| compound | space group | case | method | remark | result | measured |
|---|---|---|---|---|---|---|
| ZnMoO4 | #12 | neutral Kr interstitial defect (Kr_i), cell size N_atoms = 24 | DD-RSH-CAM | - | theoretical width of the largest electronic gap close to EF 6.415 eV; theoretical HOMO-LUMO energy gap ΔEHL 6.415 eV | ZnMoO4 (P2/c): optical gap = 3.17 eV (at an unstated temperature, by optical absorption, on a powder of microcrystals) |
| SnGe4O9 | #5 | - | r2SCAN | - | theoretical width of the largest electronic gap close to EF 3.728 eV; theoretical HOMO-LUMO energy gap ΔEHL 3.728 eV | - |
| Mg2Y3CrS8 | #166 | - | TASK | - | theoretical width of the largest electronic gap close to EF 1.308 eV; theoretical HOMO-LUMO energy gap ΔEHL 1.308 eV | - |
| MnHfAs2O8 | #119 | neutral O vacancy (V_O) (3-fold site), cell size N_atoms = 36 | r2SCAN | not the ground state | theoretical width of the largest electronic gap close to EF 1.804 eV; theoretical HOMO-LUMO energy gap ΔEHL 1.804 eV | - |
| NaSrLaBr6 | #143 | neutral H interstitial defect (H_i), cell size N_atoms = 27 | DD-RSH-CAM | - | theoretical width of the largest electronic gap close to EF 3.981 eV; theoretical HOMO-LUMO energy gap ΔEHL 3.981 eV; net spin magnetization integrated over the cell 1 μ_B; largest on-site spin moment 0.653 μ_B | - |
| CaRuO4 | #141 | neutral H interstitial defect (H_i), cell size N_atoms = 48 | HSE06 | - | theoretical width of the largest electronic gap close to EF 2.063 eV; theoretical HOMO-LUMO energy gap ΔEHL 2.063 eV; net spin magnetization integrated over the cell 1 μ_B; largest on-site spin moment 0.927 μ_B | - |
| cubic CdO2 | - | neutral O vacancy (V_O), cell size N_atoms = 24 | HSE06 | - | theoretical width of the largest electronic gap close to EF 2.532 eV; theoretical HOMO-LUMO energy gap ΔEHL 2.532 eV | - |
| RuAl2 | #139 | As dopant on a Ru site (As_Ru), substitution level 1/9 | HSE06 | - | theoretical width of the largest electronic gap close to EF 0.339 eV; theoretical HOMO-LUMO energy gap ΔEHL 0.000 eV | undoped RuAl2 (Fddd): band gap = 0.3 eV (polycrystal, 95% dense, Arrhenius fit of resistivity above 500 K) |
| CaZr2TeO8 | #65 | Cl dopant on an O site (Cl_O) (next to 1 Ca, 1 Te and 1 Zr), substitution level 1/16 | PBEsol | - | theoretical width of the largest electronic gap close to EF 0.989 eV; theoretical HOMO-LUMO energy gap ΔEHL 0.000 eV | - |
| Zr2IBr5 | #38 | neutral I antisite on the Br site (I_Br) (site 2 of 3), cell size N_atoms = 32 | r2SCAN+D3(BJ) | - | theoretical width of the largest electronic gap close to EF 1.108 eV; theoretical HOMO-LUMO energy gap ΔEHL 0.270 eV | - |
| Ca2LaRuO6 | #7 | Sr dopant on a Ca site (Sr_Ca) (6-fold site), substitution level 1/8 | HSE06 | not the ground state | theoretical width of the largest electronic gap close to EF 2.432 eV; theoretical HOMO-LUMO energy gap ΔEHL 2.432 eV; net spin magnetization integrated over the cell 12 μ_B; largest on-site spin moment 1.878 μ_B | - |
| calciotantite (CaTa4O11) | - | Nb dopant on a Ta site (Nb_Ta) (site 2 of 2), substitution level 1/8 | PBEsol | - | theoretical width of the largest electronic gap close to EF 3.409 eV; theoretical HOMO-LUMO energy gap ΔEHL 3.409 eV | undoped CaTa4O11 (P6322): band gap = 4.5 eV (optical transmission) |